DFT-PBEsol gives NaIn2Br3 in Immm (Imm2 order) a volume of 32 Å³ per atom.

DFT-HSE06 predicts that ZrTaRu2 in P4/mmm (+2.4% uniaxial strain along [100]) has a volume of 16 Å³ per atom.

WC gives Sr2Au2PAs in P-6m2 (+1.2% uniaxial strain along [11-20]) a volume of 24 Å³ per atom.

optB88-vdW gives NaZnP in P-6m2 a volume of 21 Å³ per atom.

DFT-r2SCAN gives LaCuF4 in P4/mmm a volume of 14 Å³ per atom.

DFT-PBEsol predicts that Au5AgSb in P4/mmm (-3% biaxial strain in the (100) plane) has a volume of 19 Å³ per atom.

MACE-MPA-0 (machine-learned potential) predicts that AgGaTe2 in I-42d (+0.5% biaxial strain in the (001) plane) has a volume of 32 Å³ per atom. As measured, unstrained AgGaTe2 (I-42d) has a volume of 29.51 Å³/atom (diffraction).

WC gives Hf3Sn in Pm-3m a volume of 21 Å³ per atom.

PET-OMat-S (machine-learned potential) predicts that ordered Ta1.75Nb0.25Au in I4mm has a volume of 18 Å³ per atom.

DFT-r2SCAN predicts that LaIrPd in Imma (+4.5% biaxial strain in the (001) plane) has a volume of 20 Å³ per atom.

rev-vdW-DF2 predicts that Sc3Pd2Ga4 in P-6 has a volume of 17 Å³ per atom.

rev-vdW-DF2 gives PrBr3 in Cmcm a volume of 30 Å³ per atom. Measurements on PrBr3 (P63/m) find a volume of 29.59 Å³/atom (diffraction).

MACE-MPA-0 (machine-learned potential) gives Al4BNP4 in R3m a volume of 17 Å³ per atom.

DFT-PBEsol gives Pb3Sn2S3Te2 in R3m a volume of 28 Å³ per atom.

PET-OMAD-S (machine-learned potential) predicts that CrB-type ScSi (+3% biaxial strain in the (100) plane) has a volume of 18 Å³ per atom.

DFT-r2SCAN gives Zr8Co3Cu in C222 (+1% biaxial strain in the (010) plane) a volume of 19 Å³ per atom.